Al2 Ba1 Hf1 O6 (P4/mmm, #123), under 6 GPa pressure by DFT (PBE) → lowest optical phonon at the zone centre (negative if imaginary) -216.7 cm⁻¹
WZ indium(III) phosphide by DFT (LDA) → density 4.910 g/cm³, mean distance to the nearest neighbour 2.519 Å, lattice constant a 4.108 Å, lattice constant c 6.747 Å, mean distance from the P site to its 4 nearest neighbours 2.520 Å [experiment: InP (F-43m): density 4.79 g/cm³ (theoretical density); InP (P63mc): a = 4.142, c = 6.801 Å (nanostructure, X-ray diffraction)]